Simulation summary

Calculations on orthorhombic Si2 Ta3 Zr1 (Pmc21, orthorhombic) ((001) biaxial strain, ε = +1.5%) with GGA-PBE yield a mean atomic volume of 17 A^3/atom. With GGA-PBE, we obtain for Pt4GeSi3 (P21/m) (at 10 GPa) a mass density of 13.46 g/cm3, an avg. NN distance r_NN of 2.438 angstrom and a mean bond length between the Pt site and its 13 nearest neighbours of 2.864 angstrom. Calculations on trigonal ordered AlIn0.5Ga0.5Se3 (P-3m1, trigonal) with PET-MAD-S 1.6 (machine-learned potential) yield a K_0 of 36 GPa. Calculations on orthorhombic Co1 Ni4 Si10 (Immm, orthorhombic) (ε_biax = +2.4% in the (001) plane, all other strains zero) with GFN1-xTB (tight binding) yield a strain energy of 11.72 meV/atom and a half-trace of the in-plane stress tensor (compression negative) of 4.778 GPa. With DFT-LDA, we obtain for tetragonal O5 Ti1 W1 (I4mm, tetragonal) (remark: doubtful) a hole effective mass (harmonic mean over directions) of 1.419 m0. Calculations on orthorhombic Au1 Cl1 Te2 (Cmcm, orthorhombic) (pressure: 1.5 GPa) with GGA-PBEsol (remark: doubtful) yield a density of states within about 0.2 eV of the Fermi energy of 0.088 states/eV per atom. With GGA-PBE, we obtain for monoclinic C3 Hf2 V1 (C2/m, monoclinic) (uniaxial [010] strain of +2%, laterally clamped) a density of states within about 0.4 eV of the Fermi energy of 0.387 states/eV per atom and a stress along the uniaxial loading direction (positive for tension) of 9.149 GPa. With GGA-PBEsol, we obtain for ZrGe2N4 (R3m) a length of lattice vector a of 6.029 angstrom, a lattice parameter c of 15.08 angstrom, a mass density of 6.138 g/cm3, an avg. NN distance r_NN of 1.982 angstrom, a min. Ge–1NN distance of 1.886 angstrom and a maximum distance from Ge to its first-shell neighbors of 2.105 angstrom. Calculations on cubic PbTiO3 (Pm-3m, cubic) with r²SCAN+rVV10 yield an enthalpy of formation of -2.6 eV/atom. When PbTiO3 (macedonite, P4mm) is measured, the formation enthalpy is -1198.7 kJ/mol, or -2.4847 eV/atom (298.15 K). With GGA-PBEsol, we obtain for tetragonal Co3 Ru3 Ta1 W1 (P4mm, tetragonal) ((001) biaxial strain, ε = +1.5%) a mean atomic volume of 13 A^3/atom. With PBE0@PBE, we obtain for orthorhombic O5 Ta2 (Pmm2, orthorhombic) ((001) biaxial strain, ε = +2.4%) a calculated electronic band gap of 4.4 eV. Experimentally, unstrained O5 Ta2 (phase not stated) has a band gap of 3.9 eV. Calculations on orthorhombic SrHfO3 (Pnma, orthorhombic) with HSE06@PBE yield a calculated min. direct gap of 6.030 eV. When SrHfO3 (Pnma) is measured, the band gap is 6.1 eV (film, spectroscopic ellipsometry).